{"formula": "Ti6CoSe2(10-10)", "sg": "P-62m, #189", "case": "17.8 Å film", "xc": "r2SCAN meta-GGA", "net moment [μB per atom]": 0.14}
{"formula": "Rb2LiCrI6", "case": "slab model of the (10-10) surface, about 14 Å thick (on the ordered crystal's own axes), with Cl for the outermost I", "xc": "HSE03", "net moment [μB per atom]": 0.30}
{"formula": "ScVO3(0001)", "sg": "R-3, #148", "case": "9.3 Å film", "xc": "r2SCAN meta-GGA", "net moment [μB per atom]": 0.40}
{"formula": "MnAl4(110)", "sg": "I4/m, #87", "case": "13.2 Å film", "xc": "DFT-LDA", "net moment [μB per atom]": 0.34}
{"formula": "La2FeGe4", "sg": "Amm2", "xc": "r2SCAN meta-GGA", "net moment [μB per atom]": 0.38}
{"formula": "CoNi3", "sg": "Imm2", "experiment": "CoNi3 (alloy, Fm-3m): saturation moment per atom 0.9625 μB (magnetic induction)", "xc": "GGA-PBEsol", "net moment [μB per atom]": 0.91}
{"formula": "NdZnAsO", "sg": "P4/nmm, #129", "xc": "EV93", "net moment [μB per atom]": 0.75}
{"formula": "MnFe2Ni2(0001)", "sg": "R-3m, #166", "case": "4.0 Å film", "xc": "HISS", "remark": "doubtful: the cells may be in different spin or electronic states, so their differences needn't come from the stated change", "net moment [μB per atom]": 2.60}
{"formula": "Y2Cr2CSi2(100)", "sg": "C2/m, #12", "case": "12.8 Å film", "xc": "GGA-PBEsol", "net moment [μB per atom]": 0.30}
{"formula": "C14 TiZn2", "sg": "P6_3/mmc, #194", "xc": "HSE06 hybrid DFT", "net moment [μB per atom]": 0.49}
{"formula": "Gd2O3", "case": "(0001) film, about 12 Å thick", "xc": "LDA (VWN)", "net moment [μB per atom]": 2.80}
{"formula": "CrMn2Co", "sg": "P4/mmm", "xc": "DFT-LDA", "remark": "doubtful", "net moment [μB per atom]": 1.17}